DFT-HSE06 predicts that AsLuO8PY (space group I-4m2) (on the lattice of YLuVAsO8) has a calculated band gap of 6.00 eV.
AM05 predicts that ordered InAs0.6Sb0.4 (space group R3m) has a calculated band gap of 0.00 eV. As measured, InAs0.6Sb0.4 (random alloy without CuPt ordering, F-43m) has a band gap of 0.12 eV (film, 13 K, photoluminescence).